Computed values

Task: estimate the mBJ result for ordered Rb₀.₅Na₀.₅HO (Pm) (remark: doubtful).
Answer: hole mass (harmonic mean over directions) 3.073 m_e

Q: What does PBE+U give for Mg₃NiGe₂O₈ (P3̄m1)?
A: The formation energy is -2.40 eV/atom.

Task: estimate the DFT-LDA result for Ag₆AlSb (Pmm2).
Answer: formation energy -0.02 eV/atom

Q: What does PET-MAD-S 1.6 (machine-learned potential) give for ordered CdS₀.₂₅Te₀.₇₅ (P4̄m2)?
A: The volume is 32.5 Å³/atom.

Task: estimate the PBE+U result for SrLaCrO₄ (P2₁2₁2₁).
Answer: net magnetic moment 0.00 μB/atom

Q: What does PBE+D3(BJ)-ATM give for ordered Ba₀.₅Sr₀.₅HfO₃ (P4/mmm)?
A: The computed smallest direct gap is 3.892 eV.

Task: estimate the GGA-PBE result for a sheet of ZrSnTe4.
Answer: work function 5.25 eV

Q: What does DFT-LDA give for CdSnSTe (Amm2)?
A: The volume is 24.8 Å³/atom.

Q: What does SevenNet-0+D3(BJ) (machine-learned potential) give for ordered YGa₀.₅Al₀.₅O₃ (R3)?
A: The bulk modulus is 148 GPa.

Task: estimate the GGA-PBEsol result for Sr2HfRuO6 (I4/m) (+2% biaxial strain in the (001) plane).
Answer: net magnetic moment 0.20 μB/atom

Task: estimate the GGA-PBEsol result for KBiSn₂O₆ (P4/mmm).
Answer: mean electron effective mass 0.35 m_e

Task: estimate the GGA-PBE result for ZrNiSi₂ (Pmn2₁) (biaxially strained by +0.75% in the (100) plane).
Answer: volume 14.6 Å³/atom

Q: What does PW91 give for Ni₂CoPd (P6̄m2)?
A: The computed band gap is 0.00 eV.

Task: estimate the PET-OMAD-S+D3(BJ) (machine-learned potential) result for Zn₃Se₂Te (P6₃mc).
Answer: shear modulus (Hill average) 25.44 GPa, Young's modulus (Hill average) 67.07 GPa, elastic constant C11 98.18 GPa, elastic constant C12 48.97 GPa, elastic constant C13 34.56 GPa and elastic constant C33 120.3 GPa

Q: What does GGA-PBEsol give for AuCo₂Sn (P6̄m2) (ferromagnetic)?
A: The net magnetic moment is 0.59 μB/atom.

In experiments on CaF2 (fluorite, Fm-3m), the density is 3.2 g/cm³ (specific gravity).
Task: estimate the r²SCAN result for CaF2 (P42/mnm).
Answer: density 2.707 g/cm³, mean distance to the nearest neighbour 2.252 Å, lattice constant a 5.176 Å, lattice constant c 3.575 Å and shortest distance from Ca to another atom 2.252 Å

Task: estimate the DFT-LDA result for CdHgAsBr (P3m1).
Answer: density of states within about 0.2 eV of the Fermi level 0.129 states/eV per atom

Task: estimate the GGA-PBEsol result for WRu (P6̄m2).
Answer: lattice constant a 2.755 Å, lattice constant c 4.423 Å, density 16.28 g/cm³ and mean distance to the nearest neighbour 2.724 Å

Q: What does GFN1-xTB (tight binding) give for ordered Sn₀.₂₅Si₀.₇₅C (P4̄3m)?
A: The bulk modulus is 191 GPa.

Q: What does GGA-PBEsol give for ordered Ga₁.₅Al₀.₅O₃ (R3) (remark: without LO-TO splitting)?
A: The highest zone-center phonon frequency is 687 cm-1.

Q: What does revPBE give for ordered Cd₀.₅Zn₀.₅In₂O₄ (F4̄3m) (ε_[001] = +0.75%, uniaxial)?
A: The computed band gap is 1.26 eV.

Q: What does GGA-PBEsol give for In₂AlP₂Sb (Imm2) (biaxially strained by -2% in the (001) plane)?
A: The volume is 25.8 Å³/atom.

Q: What does GGA-PBEsol give for Au₃CuSn₄ (P2/m) (+3% [001] uniaxial strain, lateral dimensions fixed)?
A: The density of states within about 0.2 eV of the Fermi level is 0.343 states/eV per atom, the energy relative to the unstrained cell is 5.884 meV/atom and the uniaxial stress, positive in tension is 3.061 GPa.

Task: estimate the r²SCAN result for Ba2TiSnO6 (P4/mmm).
Answer: computed smallest direct gap 2.382 eV

As measured, LaGaO3 (R-3c) has a volume of 11.91 Å³/atom (diffraction).
Task: estimate the SevenNet-0 (machine-learned potential) result for rhombohedral LaGaO₃ (R3̄c).
Answer: volume 12.2 Å³/atom

Task: estimate the PET-OMAD-S (machine-learned potential) result for Mg₄GaSb (R3̄m).
Answer: elastic constant C44 28.39 GPa, Poisson's ratio (Hill average) 0.238, longitudinal speed of sound in a polycrystal 4.921 km/s, transverse speed of sound in a polycrystal 2.885 km/s and elastic Debye temperature 330.6 K

Experiment gives HfN (B1, Fm-3m) a Debye temperature of 421 K (calorimetric, computed per mole of metal atoms, not per mole of all atoms, low-temperature specific heat). Experiment gives HfN (cubic, Fm-3m) a Poisson's ratio of 0.25.
Task: estimate the DFT-LDA result for HfN (P6₃/mmc).
Answer: elastic constant C33 613.5 GPa, elastic constant C44 159.4 GPa, Poisson's ratio (Hill average) 0.239, longitudinal speed of sound in a polycrystal 6.239 km/s, transverse speed of sound in a polycrystal 3.654 km/s and elastic Debye temperature 540.3 K

Task: estimate the SevenNet-l3i5 (machine-learned potential) result for CsBa₂PCl₂ (P6̄m2) (remark: without LO-TO splitting).
Answer: highest zone-center phonon frequency 213 cm-1

As measured, unstrained LiH (fcc, Fm-3m) has a density of 0.775 g/cm³.
Task: estimate the GGA-PBEsol result for B1 LiH (biaxially strained by +1% in the (001) plane).
Answer: density 0.827 g/cm³, mean distance to the nearest neighbour 1.982 Å, shortest distance from Li to its first shell of neighbours 1.982 Å, longest distance from Li to its first shell of neighbours 2.006 Å and strain normal to the (001) plane -0.225 %

Task: estimate the PBE0 result for SnSiO4 (C2).
Answer: computed smallest direct gap 5.438 eV

In experiments on PbTe (Fm-3m), the smallest direct gap is 0.32 eV (rocksalt, 300 K, direct).
Task: estimate the RPBE result for B1 PbTe.
Answer: computed smallest direct gap 0.967 eV

Q: What does GGA-PBE give for PbGe (F4̄3m) (fixed SnGe cell)?
A: The computed band gap is 0.00 eV.